Calculations on the (11-3) surface of HfCo3Si2 (space group C2/m) with PET-MAD, on structures that it relaxed and DFT didn't (remark: on (11−3), O next to Hf, H to Co and Hf) yield a H2O dissociation barrier from the adsorbed state, with energies and relaxed structures from a machine-learned interatomic potential of 0.42 eV and a transition-state energy E_TS for dissociative adsorption of H2O (ML force field for both relaxation and energies) of -0.676 eV. With HSE06, we obtain for orthorhombic calcium tin oxide a calculated band gap of 4.27 eV. When it is measured, the band gap is 4.4 eV (orthorhombic perovskite). With r2SCAN, we obtain for wurtzite-stannite copper cadmium germanium sulfide (space group Pmn2_1) an E_form of -0.52 eV per atom. Calculations on SrAu2In2 (space group P4/nmm) with r2SCAN yield a calculated density of 9.44 g/cm^3, a formation energy with respect to competing phases of 25 meV atom⁻¹, a cohesive energy of 3.30 eV per atom and a total DOS at the Fermi energy of 0.43 per eV per atom. With r²SCAN+rVV10, we obtain for the (001) surface of PbTb5Te4 (space group I4/m) a surface formation energy of 0.64 J/m2. Calculations on the N_i defect in SiO2 (silicon dioxide) (space group I-42d) with r2SCAN (remark: with one O atom pushed out of its site) yield an effective volume of one added nitrogen atom of 10.0 Å3. Calculations on W15RhB16 (space group C2) with r2SCAN yield an E_form of -0.34 eV per atom. With r2SCAN, we obtain for a (001)-oriented Mn2Pd3 surface (space group I4/mmm) a WF of 4.60 eV. Calculations on the (201) surface of RhTe2 (space group Pa-3) with PBEsol yield a surface formation energy of 0.73 J/m2. With r2SCAN, we obtain for a (112)-oriented Sc3AgN surface (space group Imma) a surface formation energy of 1.66 J/m2. With r2SCAN, we obtain for a (103)-oriented CaRh2P2 surface (space group I4/mmm) a WF of 3.66 eV. Calculations on MgZn2As2 (space group P-3m1) with B3LYP yield a calculated band gap of 0.91 eV. Calculations on AgCd2AlS4 (space group I-42m) with the study of doping limits (r²SCAN, against HSE06's band edges) yield an n-type doping limit (E_CBM − E_F) of 0.42 eV, a p-type Fermi-level pinning energy above the valence-band maximum of 0.74 eV and a larger of the doping-limit offsets E_C − E_lim(n) and E_lim(p) − E_V of 0.74 eV. Calculations on La5Al2 (space group C2/c) with r2SCAN yield a shear modulus μ of 15 GPa and a Young's modulus E of 39 GPa. With r2SCAN, we obtain for a (10-2)-oriented Ti4Cu2In5 surface (space group P2/m) a WF of 4.35 eV. Calculations on a neutral O vacancy in NaYNiWO6 (space group P21) with r2SCAN yield a change in net magnetic moment per vacancy of 0.00 Bohr magnetons. With HSE06, we obtain for Ba3SiS5 (space group Pnma) a calculated direct gap E_g^dir of 3.82 eV and a calculated E_g^SOC of 3.79 eV. With r²SCAN, against HSE06's band edges, we obtain for the Fe_i defect in Sr2GeO4 (strontium orthogermanate) (space group Pna2_1) a donor ionization energy of 1.32 eV, an energy of the defect's acceptor level (E_VBM = 0) of 4.15 eV and a deepest defect energy level (above the VBM or below the CBM, whichever is closer) of 2.20 eV. Calculations on Sc5Sn3 (space group P6_3/mcm) with r²SCAN+rVV10 yield a mean atomic volume of 23.2 A^3/atom. When Sc5Sn3 (P63/mcm) is measured, the volume is 22.85 Å³/atom (diffraction). With r²SCAN+rVV10, we obtain for Mg3PdCu (space group Cmcm) a bulk modulus K of 70 GPa. Calculations on La2SnO5 (space group Pnma) with r²SCAN+U ΔSCF, scaled to measurement (remark: in a strongly distorted host) yield a predicted lowest Ce³⁺ 4f → 5d excitation energy of 2.35 eV. Calculations on BaPt (space group P6_3/mmc) with r²SCAN+rVV10 yield an E_form of -0.85 eV per atom. With r2SCAN, we obtain for Ta5Al3C (space group P6_3/mcm) an E_form of -0.41 eV per atom. With r2SCAN, we obtain for the neutral Va_Al defect in LaPtAl4 (space group Cmcm) (Al-rich) an E_f of 1.20 eV. With r2SCAN, we obtain for the (11-22) surface of ThAl2 (space group P6/mmm) a WF of 3.83 eV. With HSE06, we obtain for Be2Sn2AsP3 (space group C2) a calculated direct gap E_g^dir of 1.59 eV. With RPBE, we obtain for a (010)-oriented Mg2ZnTe3 surface (space group Cc) a RPBE ΔE_ads(*H) of 1.64 eV. Calculations on a (301)-oriented BaAu4Sn12 surface (space group Im-3) with r2SCAN yield a surface formation energy of 0.71 J/m2. Calculations on a (100)-oriented Y8CoNi8Bi7 surface (space group F-43m) with r2SCAN yield a surface formation energy of 1.08 J/m2. With r2SCAN, we obtain for Zr4NbC5 (space group I4/mmm) (remark: 100% if the elements aren't told apart) a fraction of the Wulff shape covered by the predominant {hkl} family of 68 %. With r2SCAN, we obtain for the (015) surface of Mg6GaGe2 (space group Immm) a surface formation energy of 0.76 J/m2. Calculations on Ho5BeS4 (space group I4/m) with r²SCAN+rVV10 yield a bulk modulus K of 93 GPa.